First-principles data

r²SCAN+D3(BJ) predicts that Y₅S₇ (C2/m) (remark: doubtful: it includes the strain energy of another functional's geometry) has an enthalpy of formation of -2.52 eV per atom.
r2SCAN predicts that Mg2PbZnS4 (P3m1) has an enthalpy of formation of -1.14 eV per atom.
N12 predicts that Al₂NbZr₃C₂ (P3m1) has an enthalpy of formation of -0.69 eV per atom.
PBEsol predicts that Cr₃Mo₂C₂ (C2/m) has an enthalpy of formation of -0.15 eV per atom.
PBEsol gives Rb₂SbSeCl₅ (I4mm) an enthalpy of formation of -1.19 eV per atom.
optB88-vdW predicts that AlSbSe₄ (P2/m) (remark: doubtful: it includes the strain energy of another functional's geometry) has an enthalpy of formation of -0.43 eV per atom.
rev-vdW-DF2 predicts that SnZrS₂Se₂ (P3̄m1) has an enthalpy of formation of -0.97 eV per atom.
SOGGA predicts that PtMo₂NbSe₈ (P2/m) (remark: doubtful: it includes the strain energy of another functional's geometry) has an enthalpy of formation of -0.42 eV per atom.
rev-vdW-DF2 predicts that Al₂Si₄S₁₁ (P1̄) has an enthalpy of formation of -0.72 eV per atom.
PBEsol predicts that Sn6Pb2O (P-3m1) has an enthalpy of formation of -0.16 eV per atom.
r2SCAN predicts that BaCa2CuSi2O8 (P-3m1) has an enthalpy of formation of -2.87 eV per atom.
r2SCAN gives AuK₃S₂ (R32) an enthalpy of formation of -0.92 eV per atom.
PBEsol predicts that GaAl4P4Bi (R3m) has an enthalpy of formation of -0.33 eV per atom.
SCAN gives Ru₃Ir₃Nb₂ (P3̄m1) (remark: doubtful: it includes the strain energy of another functional's geometry) an enthalpy of formation of -0.46 eV per atom.
PET-MAD-S 1.6+D3(BJ) (machine-learned potential) gives PtSnZrS₆ (P3m1) an enthalpy of formation of -1.01 eV per atom.
LDA gives W₂Pb₂S₃Se₅ (P3m1) (remark: doubtful: it includes the strain energy of another functional's geometry) an enthalpy of formation of -0.12 eV per atom.
r2SCAN gives Cu₃AsS₄ (Pc) an enthalpy of formation of -0.24 eV per atom. In experiments on Cu3AsS4 (Pmn21), the formation enthalpy is -172.2 kJ/mol (powder, 298 K, EMF).
PET-OMat-S (machine-learned potential) gives FeYC₂ (P4/nmm) an enthalpy of formation of -0.27 eV per atom.
PET-OMat-S (machine-learned potential) gives Be₇HgS₆Se₂ (P3m1) an enthalpy of formation of -0.82 eV per atom.
PBEsol gives ScLiK₂Br₆ (P4/mbm) an enthalpy of formation of -1.80 eV per atom.
PET-MAD-S 1.6 (machine-learned potential) gives SnPtHf₆ (P3̄) an enthalpy of formation of -0.38 eV per atom.
LDA gives Ga₃Ag₄MgCa₂ (P4̄m2) an enthalpy of formation of -0.32 eV per atom.
r2SCAN gives BiFeCu (P4/nmm) an enthalpy of formation of 0.21 eV per atom.
vdW-DF-cx gives Au₂Cs₄AsP (Amm2) (remark: doubtful: it includes the strain energy of another functional's geometry) an enthalpy of formation of -0.51 eV per atom.
vdW-DF2 gives NbNi₂Ge₂ (I4/mmm) an enthalpy of formation of -0.02 eV per atom.
PBEsol gives Bi₆CaSr (Amm2) an enthalpy of formation of -0.47 eV per atom.
PBEsol gives Mn₃C₄ (Immm) an enthalpy of formation of 0.56 eV per atom.
r2SCAN gives InGaAl2BAs5 (Cm) an enthalpy of formation of -0.33 eV per atom.
PET-OMAD-S (machine-learned potential) predicts that Al₅P₂AsSb₂ (Cm) has an enthalpy of formation of -0.33 eV per atom.
r2SCAN gives GaKGeO₄ (I4̄) (I4̄ chemical order, 33% hetero-pairs) an enthalpy of formation of -1.95 eV per atom.
HSE06+D3(BJ) predicts that InSnTe (R-3m) (remark: doubtful: it includes the strain energy of another functional's geometry) has an enthalpy of formation of -0.22 eV per atom.
SevenNet-0 (machine-learned potential) gives CsRb₄H₅ (R3̄m) an enthalpy of formation of -0.19 eV per atom.